Calculated properties

formula	symmetry	theory	remark	result	experiment
GdF3	Fm-3m	DFT (r2SCAN)	the magnetic order is undecided	largest atomic magnetic moment 6.91 Bohr magnetons; net magnetization 1.86 T; magnetic energy difference ΔE = E_other − EFM (lowest-energy other order) 0.0 meV per magnetic atom	GdF3 (Pnma): saturation moment per atom = 1.75 μB (powder, 2 K, VSM magnetometry)
NaMgMnGe2	P4/nmm	DFT (r2SCAN)	-	largest atomic magnetic moment 3.83 Bohr magnetons; net magnetization 0.00 T; absolute spin polarisation at the Fermi level 0.0 %; magnetic energy difference ΔE = E_other − EFM (lowest-energy other order) -111 meV per magnetic atom	-
CaLaTc₄Si₄	P4/nmm, #129	DFT (r2SCAN)	the magnetic order is undecided	largest atomic magnetic moment 0.75 Bohr magnetons; net magnetization 0.04 T; absolute spin polarisation at the Fermi level 5 %; magnetic energy difference ΔE = E_other − EFM (lowest-energy other order) 0.0 meV per magnetic atom	-
L21 Cu₂MnIn	-	DFT (r2SCAN)	-	largest atomic magnetic moment 3.98 Bohr magnetons; net magnetization 0.80 T; absolute spin polarisation at the Fermi level 23 %; magnetic energy difference ΔE = E_other − EFM (lowest-energy other order) 54 meV per magnetic atom	saturation magnetisation = 0.77 T (low temperature, T to 0 K)
Fe₃Ge	Pm3̄m, #221	DFT (PBE)	-	largest atomic magnetic moment 2.20 Bohr magnetons; net magnetization 1.55 T; absolute spin polarisation at the Fermi level 56 %; magnetic energy difference ΔE = E_other − EFM (lowest-energy other order) 115 meV per magnetic atom	ordered moment = 2.2 μB (for Fe, by magnetisation measurements), net moment = 1.65 μB/atom (by magnetisation measurements)
Y₃Pt	Pnma, #62	DFT (r2SCAN)	-	largest atomic magnetic moment 0.06 Bohr magnetons; net magnetization 0.06 T; absolute spin polarisation at the Fermi level 15 %; magnetic energy difference ΔE = E_other − EFM (lowest-energy other order) 8 meV per magnetic atom	-
NbCl₃	P6̄2m, #189	rev-vdW-DF2	-	largest atomic magnetic moment 0.51 Bohr magnetons; net magnetization 0.00 T; magnetic energy difference ΔE = E_other − EFM (lowest-energy other order) -14 meV per magnetic atom	-
ThSb	Pm-3m	DFT (r2SCAN)	-	largest atomic magnetic moment 0.36 Bohr magnetons; net magnetization 0.14 T; absolute spin polarisation at the Fermi level 1 %	-